We ran PBE on GeSi5N8 (Pm) (+3.38% shear strain between [001] and [010]) and found that its mean distance to the nearest neighbour is 1.749 Å, its shortest distance from Si to its first shell of neighbours is 1.724 Å and its longest distance from Si to its first shell of neighbours is 1.771 Å.

When monoclinic PdTa2S6 (C2/m) is calculated with PBE+D3(BJ), the shortest distance from Ta to its first shell of neighbours is 2.472 Å and the longest distance from Ta to its first shell of neighbours is 2.596 Å.

When cubic rubidium hexachlorozirconate (Rb2ZrCl6) (Fm-3m) (using the Cs2ZrCl6 cell parameters) is calculated with PBE, the lowest optical phonon at the zone centre (negative if imaginary) is -32.60 cm⁻¹, the mean electronic relative permittivity is 2.599, the long-wavelength refractive index (mean over directions) is 1.612 and the birefringence (extraordinary less ordinary index) is 0.000.

When monoclinic SnGeSi4O12 (C2) (-2.4% (001) biaxial strain) is calculated with PBEsol, the calculated band gap is 3.68 eV.

We ran PBE+D3(BJ) on trigonal MoTiSe4 (P-3m1) and found that its formation energy is -0.82 eV/atom.

When rhombohedral Al2PAs (R3m) (using the Ga2PAs cell parameters) is calculated with PBE, the elastic constant C33 is 147.0 GPa, the elastic constant C44 is 39.16 GPa, the Poisson's ratio (Hill average) is 0.243, the longitudinal speed of sound in a polycrystal is 6.633 km/s, the transverse speed of sound in a polycrystal is 3.866 km/s and the elastic Debye temperature is 452.6 K.

When LaFeO3 (Pm-3m) (at 3 GPa) is calculated with WC, the volume is 11.0 Å³/atom. As measured, LaFeO3 (Pnma) at ambient pressure has a volume of 12.14 Å³/atom (275 K, diffraction).

We ran PET-OMat-S (machine-learned potential) on Ru3Ir (Pmm2) (+3% biaxial strain in the (001) plane) and found that its volume is 14.5 Å³/atom.

When ZrTaSi2 (R-3m) is calculated with r2SCAN, the density of states within about 0.2 eV of the Fermi level is 0.535 states/eV per atom and the mean Fermi velocity is 4.579 10⁵ m/s.

We ran PBEsol+D3(BJ) on GaAlN2 (P3m1) (+2% biaxial strain in the (0001) plane, other dimensions held) (remark: doubtful: it includes the strain energy of another functional's geometry) and found that its energy relative to the unstrained cell is -5.714 meV/atom.

We ran PBEsol on FeCo3PtNi3 (Pmm2) and found that its density of states within about 0.2 eV of the Fermi level is 1.022 states/eV per atom, its spin polarisation near the Fermi level is -67.01 % and its largest spin moment on one atom is 2.511 μB.

When a sheet of MoWS4 (+4.5% uniaxial strain in its plane, at right angles to a shortest lattice vector) is calculated with GFN1-xTB (tight binding), the hole mass (harmonic mean over directions) is 1.012 m_e, the energy relative to the unstrained cell is 16.18 meV/atom and the uniaxial stress, positive in tension is 3.636 N/m.

We ran GW (G0W0 from PBE) on BaSrHfSnO6 (F-43m) (+1.5% uniaxial strain along [110]) and found that its calculated band gap is 5.63 eV.

We ran PBEsol on γ′-NiFe3N and found that its volume is 10.2 Å³/atom.

When Cd3ZnHgSeTe4 (C222) is calculated with HSE06@PBE, the calculated smallest direct gap is 1.021 eV.

When monoclinic SnGeSi8C10 (Pm) is calculated with PBEsol, the electron effective mass is 0.32 m_e.

We ran PBE+D3(BJ) on monoclinic AlGa2LuO6 (Cm) and found that its calculated band gap is 2.48 eV.

When CaMg2Bi2 (P-3m1) is calculated with r2SCAN+D3(BJ), the formation energy is -0.68 eV/atom.

We ran HSE06@PBE on a 2D sheet of WSSe (uniaxial ε = +4% along the shortest lattice translation) and found that its electron affinity is 3.68 eV.

When In2GaAsSb2 (P3m1) (at 6 GPa) is calculated with PET-OMat-S+D3(BJ) (machine-learned potential), the lowest optical phonon at the zone centre (negative if imaginary) is 18.91 cm⁻¹.

We ran LDA on rhombohedral Ga2Al3As3Sb2 (R3m) and found that its volume is 24.6 Å³/atom.

We ran LDA on tetragonal Ti2CaBaO6 (P4/mmm) and found that its calculated band gap is 1.73 eV.

We ran r2SCAN on rhombohedral SnGe5N8 (R-3m) (-1.6% (11-20) biaxial strain) and found that its electron effective mass is 0.23 m_e.

When a 2D sheet of SnSSe is calculated with HSEsol, the calculated band gap is 1.53 eV.

We ran PET-OMat-S (machine-learned potential) on MnP-type CrP (Pnma) (-0.75% biaxial strain in the (001) plane) and found that its energy relative to the unstrained cell is 1.410 meV/atom and its mean in-plane stress, positive in tension is -2.556 GPa.

We ran r2SCAN on pre-perovskite lead titanium oxide (I4/m) and found that its formation energy is -2.55 eV/atom. As measured, PbTiO3 (macedonite, P4mm) has a formation enthalpy of -1198.7 kJ/mol (298.15 K).

When SrLiSn (P63/mmc) (+1.5% biaxial strain in the (0001) plane) is calculated with LDA, the energy relative to the unstrained cell is 3.316 meV/atom and the mean in-plane stress, positive in tension is 1.373 GPa.

When monoclinic V2TiHfSi4 (Pm) is calculated with r2SCAN, the density of states within about 0.2 eV of the Fermi level is 0.572 states/eV per atom.

We ran PBE on a 2D sheet of indium(II) selenide (InSe) (remark: without LO-TO splitting) and found that its highest zone-center phonon is 216 cm-1.

When hexagonal CuRh (P-6m2) (using the NiCu cell parameters) is calculated with PW91, the density of states within about 0.2 eV of the Fermi level is 1.267 states/eV per atom and the mean Fermi velocity is 2.996 10⁵ m/s.

When bcc gold is calculated with SCAN, the volume is 17.1 Å³/atom. Measurements on Au (Fm-3m) find a volume of 16.96 Å³/atom (diffraction).

We ran PBEsol on tetragonal niobium monohydride (NbH) (I4/mmm) (under biaxial strain of +1.5% in the (001) plane, other dimensions fixed) and found that its density of states within about 0.2 eV of the Fermi level is 0.516 states/eV per atom, its mean Fermi velocity is 4.872 10⁵ m/s, its energy relative to the unstrained cell is 5.286 meV/atom and its mean in-plane stress, positive in tension is 6.085 GPa.